DFT results

We ran PET-OMat-S (machine-learned potential) on monoclinic Cd<sub>3</sub>S<sub>2</sub>Te (Cm) ((001) in-plane biaxial strain of +4.5%) and found that its strain energy is 28.54 meV/atom and its average in-plane stress (tensile positive) is 3.270 GPa.
In experiments on YAl3B4O12 (R32), the optical gap is 7.5 eV (ultraviolet transmission cutoff). We ran HSE12s on YAB (YAl<sub>3</sub>B<sub>4</sub>O<sub>12</sub>) (R32) and found that its computed energy gap is 7.8 eV.